First-principles data

ZrSe in No. 194, cell parameters taken from ZrTe | MACE-MPA-0 (machine-learned potential) (remark: without LO-TO splitting) | highest-frequency Γ mode without LO–TO splitting 127 cm⁻¹
FeAl3Co4 in No. 123 | MACE-MPA-0 (machine-learned potential) (remark: without LO-TO splitting) | highest-frequency Γ mode without LO–TO splitting 353 cm⁻¹
PtSnS4 in No. 12 | PBE+D3(BJ) (remark: without LO-TO splitting) | highest-frequency Γ mode without LO–TO splitting 330 cm⁻¹
TlI in No. 225 | DFT-PBE (remark: without LO-TO splitting) | highest-frequency Γ mode without LO–TO splitting 42 cm⁻¹; vs experiment: TlI (CsCl type, Pm-3m): zone-centre TO phonon 53 cm⁻¹ (infrared absorption)
ThTi2O6 in C2/m, +3% uniaxial strain along [001] | SevenNet-l3i5 (machine-learned potential) (remark: without LO-TO splitting) | highest-frequency Γ mode without LO–TO splitting 708 cm⁻¹; vs experiment: unstrained ThTi2O6 (brannerite (monoclinic), C2/m): highest zone-centre phonon 765 cm⁻¹ (ceramic, Raman spectroscopy)
RbCd2AsS in I-4m2 | PET-MAD-S 1.6 (machine-learned potential) (remark: without LO-TO splitting) | highest-frequency Γ mode without LO–TO splitting 316 cm⁻¹
zinc blende ZnTe, -1.5% biaxial strain in (001), no Poisson relaxation | DFT-PBE (remark: without LO-TO splitting) | highest-frequency Γ mode without LO–TO splitting 182 cm⁻¹; vs experiment: unstrained ZnTe (zinc blende, F-43m): highest zone-centre phonon 177 cm⁻¹ (single crystal, 300 K, off-resonance Raman)
NbLaO4 in No. 88, P = 3 GPa | PET-MAD-S 1.6 (machine-learned potential) (remark: without LO-TO splitting) | highest-frequency Γ mode without LO–TO splitting 766 cm⁻¹; vs experiment: NbLaO4 (monoclinic fergusonite, C2/c) at ambient pressure: highest zone-centre phonon 803.4 cm⁻¹ (powder, 300 K, Raman spectroscopy)
ScSrC4 in No. 12 | PET-OMat-S (machine-learned potential) (remark: without LO-TO splitting) | highest-frequency Γ mode without LO–TO splitting 1711 cm⁻¹
CdAg2Au in No. 156 | PET-OMat-S (machine-learned potential) (remark: without LO-TO splitting) | highest-frequency Γ mode without LO–TO splitting 153 cm⁻¹
β-InSe in No. 194, biaxial ε∥ = -3%, (0001) plane | DFT (LDA) (remark: without LO-TO splitting) | highest-frequency Γ mode without LO–TO splitting 241 cm⁻¹; vs experiment: unstrained InSe (P63/mmc): highest zone-centre phonon 227 cm⁻¹ (micro-Raman at room temperature)
HgSrPBr in No. 25, uniaxial strain ∥ [001]: +2% | DFT-PBE (remark: without LO-TO splitting) | highest-frequency Γ mode without LO–TO splitting 332 cm⁻¹
ZnSiN2 in No. 160, biaxial ε∥ = -1.6%, (0001) plane | DFT-PBE (remark: without LO-TO splitting) | highest-frequency Γ mode without LO–TO splitting 1005 cm⁻¹
CuO in No. 131 | DFT-PBEsol (remark: without LO-TO splitting) | highest-frequency Γ mode without LO–TO splitting 548 cm⁻¹; vs experiment: CuO (monoclinic tenorite, C2/c): highest zone-centre phonon 633.5 cm⁻¹ (powder, in situ Raman)
GaScCu2O4 in No. 164 | DFT-PBEsol (remark: without LO-TO splitting) | highest-frequency Γ mode without LO–TO splitting 744 cm⁻¹
alpha-SrSi2, biaxial ε∥ = -1.5%, (111) plane | DFT-PBEsol (remark: without LO-TO splitting) | highest-frequency Γ mode without LO–TO splitting 440 cm⁻¹